First-principles data

PBEsol run on columbium in Im-3m, neutral C_i, 32-atom cell, from the pure elements finished: formation energy = -0.9 eV
SCAN run on MoSTe in P63mc finished: calculated widest band gap in the vicinity of the Fermi level = 0.464 eV, calculated electronic gap between occupied and empty levels = 0.464 eV
r2SCAN run on RbMgBO3 in P63/mmc finished: lattice parameter along the a axis = 5.334 Å, unit-cell parameter c = 5.656 Å
HSE06 run on InGa3Al2N6 in Pm, neutral Vac_Ga (site 1 of 3), 24-atom cell finished: calculated widest band gap in the vicinity of the Fermi level = 1.268 eV, calculated electronic gap between occupied and empty levels = 1.268 eV, total spin magnetic moment of the cell = 3 μB, maximum local spin moment = 0.564 μB
PBE run on ThCr2Si2-type KNi2Se2, neutral Vac_Ni, 25-atom cell, from the pure elements finished: formation energy = 0.2 eV
PBEsol run on MnP-type palladium monosilicide in Pnma finished: lattice parameter along the a axis = 5.544 Å, b = 3.447 Å, unit-cell parameter c = 6.087 Å, mass density = 7.680 g/cm³, mean nearest-neighbour (NN) spacing = 2.431 Å, separation of the closest pair of atoms = 2.431 Å [measured: a = 5.65, b = 3.4, c = 6.15 Å (powder, X-ray diffraction, on the paper's own axes), density = 7.69 g/cm³]
PBEsol run on Ca4As2Se in P-6m2 finished: elastic constant C33 = 59.22 GPa, elastic constant C44 = 9.49 GPa, highest Gamma-point phonon wavenumber of the calculated cell = 257.2 cm-1
PBE+D3(BJ) run on hafnium(IV) selenide in P63/mmc finished: atomic volume = 24 Å³ per atom
LDA run on quicksilver in P6/mmm finished: average DOS within approximately ±0.4 eV of the Fermi level = 0.262 states/eV per atom
r2SCAN run on ordered NaAl0.5Ga0.5F4 in Amm2 finished: formation energy from the elements = -3.3 eV per atom
PBE run on Cu3VSe3S in R3m finished: longitudinal wave velocity of the polycrystalline aggregate = 3.674 km s⁻¹, transverse sound velocity v_t of the polycrystalline aggregate = 2.114 km s⁻¹, Debye temperature from elastic constants = 249.9 K
PBE run on Bi2Sc3InSb2Te12, ultrathin sheet finished: mean nearest-neighbour (NN) spacing = 2.944 Å, z_max − z_min of the atomic positions = 7.310 Å, lattice parameter along the a axis = 8.544 Å, b = 15.03 Å, mean interatomic distance between indium and its 6 nearest neighbouring atoms = 3.069 Å, mean interatomic distance between scandium and its 6 nearest neighbouring atoms = 2.971 Å
PBEsol run on CoNi(110) surface in P4/mmm, 6.9 Å film finished: mean nearest-neighbour (NN) spacing = 2.391 Å, geometric slab thickness excluding atomic radii = 5.103 Å, separation of the closest pair of atoms = 2.381 Å
r2SCAN run on titanium monosilicide in Cmmm, neutral Si_Ti, 32-atom cell finished: average outward relaxation of the first-neighbor shell around the defect = -0.014 Å, maximum host-atom displacement Δr_max = 0.210 Å
PBE run on KNaPdH4 in I-4m2 finished: electron effective mass = 0.62 m0
PBE run on delafossite silver chromium dioxide in R-3m (remark: not the ground state) finished: atomic volume = 12 Å³ per atom [measured: volume = 11.90 Å³/atom (diffraction)]
PBE run on ordered InP0.5Sb0.5(11-20) surface in P3m1, 6.7 Å film finished: E_surf = 0.4 J/m2
PBE run on ordered Cd0.75Zn0.25Te0.75Se0.25 in R3m finished: mass density = 5.467 g/cm³, mean nearest-neighbour (NN) spacing = 2.666 Å, lattice parameter along the a axis = 9.069 Å, unit-cell parameter c = 11.06 Å, mean interatomic distance between selenium and its 4 nearest neighbouring atoms = 2.679 Å, mean interatomic distance between tellurium and its 4 nearest neighbouring atoms = 2.808 Å
optB88-vdW run on Pt3PdSi4 in Pm finished: average DOS within approximately ±0.4 eV of the Fermi level = 0.258 states/eV per atom
r2SCAN run on Cu3N in Pm-3m, O substituting for N, 1 in 8 finished: lattice parameter along the a axis = 3.801 Å, average distance from the dopant site to its 6 nearest neighbors = 1.935 Å, relative change in volume per atom = 0.444 %
PBEsol run on tungsten(IV) sulfide, neutral S_W in a sheet, 36-atom cell finished: electron affinity (EA) = 4.8 eV
HSE06 run on MgTe, (10-10) film, about 7 Å thick, with Se for the outermost Te finished: ionization potential = 6.1 eV
HSE06 run on HfSSe in P-3m1, Sb_S, 1 in 8 finished: calculated widest band gap in the vicinity of the Fermi level = 0.282 eV, calculated electronic gap between occupied and empty levels = 0.000 eV
r2SCAN run on Li2IrGa in F-43m, Si_Ga, 1 in 8 finished: average DOS within approximately ±0.4 eV of the Fermi level = 0.288 states/eV per atom
SevenNet-l3i5 (machine-learned potential) run on ordered Ba0.5Sr0.5Cd2As2 in P-3m1, neutral Ba_Cd (site 1 of 2), 30-atom cell, from the pure elements finished: formation energy = -0.5 eV
PBEsol run on ordered In0.25Ga0.25Al0.5Sb(11-20) surface in R3m, 8.8 Å film finished: mean nearest-neighbour (NN) spacing = 2.676 Å, geometric slab thickness excluding atomic radii = 7.681 Å, separation of the closest pair of atoms = 2.631 Å
PBEsol run on Ga2Al3P2As3 in Imm2, (100) surface, 5.9 Å film finished: electron affinity (EA) = 5.1 eV
LDA run on ScZrGa2Ge2(010) surface in Amm2, 9.7 Å film finished: calculated energy band gap = 0.0 eV
GFN1-xTB (tight binding) run on WMo3S7Te in P3m1 (remark: doubtful: it relaxed to a cell whose proportions differ from the given one's by over 8%) finished: calculated widest band gap in the vicinity of the Fermi level = 0.673 eV, calculated electronic gap between occupied and empty levels = 0.673 eV
PET-OMat-S (machine-learned potential) run on tin difluoride in P41212, Ge_Sn, 1 in 8 finished: ΔE_sub = 0.5 eV
r2SCAN run on CsMgCl3, (11-20) film, about 7 Å thick (on the ordered crystal's own axes), with I for the outermost Cl finished: electron affinity (EA) = 2.1 eV
LDA run on Pb3SSeTe in P3m1, (11-20) surface, 6.4 Å film finished: electron affinity (EA) = 4.3 eV